Simulation summary

Au2Ga2GeO6 in C2/m, at 9 GPa; r2SCAN meta-GGA; lowest ω_opt(Γ) (< 0 if imaginary): 90.21 cm-1
rhombohedral GaAl₂N₃ in No. 146; r2SCAN meta-GGA; calculated E_gap: 3.93 eV; vs measured: GaAl2N3 (alloy, P63mc): band gap = 4.87 eV (film, optical transmittance and reflectance)